Calculated properties

crystal  space group  functional  volume [Å³ per atom]  experiment
As₂Sb₂S₃Te₃  C2/m  MACE-MPA-0 (machine-learned potential)  29.9  -
Al7Ga2P3As6  Cm  PET-MAD-S 1.6 (machine-learned potential)  22.1  -
ordered Ge₀.₅Si₀.₅O₂  C222₁  GGA-PBEsol  15.5  -
Ba₂ZnAsBi  Ima2  GGA-PBE  34.8  -
monoclinic Ga₂O₃  -  MACE-MPA-0 (machine-learned potential)  10.9  volume 10.44 Å³/atom (273 K, diffraction)
ZnHgSeTe  R3m  DFT-LDA  27.2  -
Mg3ZnSe2S2  Cm  PET-OMAD-S (machine-learned potential)  23.4  -
Zn  Cmcm  GGA-PBEsol  14.3  Zn (P63/mmc): volume 15.21 Å³/atom (diffraction)
Sb2SeTe2  P21/m  GGA-PBE  33.1  Sb2SeTe2 (R-3m): volume 30.32 Å³/atom (302 K, diffraction)
AlGa₂N₂P  Cm  GGA-PBE  14.2  -
hcp Au  P63/mmc  GGA-PBEsol  17.1  volume 17.77 Å³/atom (diffraction)
ordered SnSe₁.₇₅S₀.₂₅  P3m1  r2SCAN+D3(BJ)  25.9  -
Sb4S3Te3  P1  PBE+D3(BJ)  27.9  -
ordered GaSb₀.₂₅P₀.₇₅  P4̄3m  PBE+D3  22.7  -
Ni₂CoSiGe₅  Imm2  MACE-MPA-0 (machine-learned potential)  15.3  -
ScIn2GaO6  R3  SevenNet-l3i5 (machine-learned potential)  12.1  -
HInO₂  Pmn2₁  SevenNet-l3i5 (machine-learned potential)  10.4  volume 9.80 Å³/atom (diffraction)
cubic BAs  -  r2SCAN meta-GGA  13.7  volume 13.63 Å³/atom (diffraction)
ordered Sn₀.₂₅Si₀.₆₂₅Ge₀.₁₂₅  P3m1  GGA-PBE  24.5  -
GaAlN2  P3m1  PET-MAD-S 1.6 (machine-learned potential)  10.9  -
rutile HfO₂  -  r2SCAN meta-GGA  12.4  HfO2 (P21/c): volume 11.53 Å³/atom (diffraction)
Ga₂Al₃P₄Sb  Cm  GGA-PBE  22.5  -
ordered Sn₀.₁₂₅Si₀.₈₇₅  Cmm2  PET-MAD-S 1.6 (machine-learned potential)  23.0  -
Cd₂PbSn₅Se₂Te₆  Fmmm  MACE-MPA-0 (machine-learned potential)  30.8  -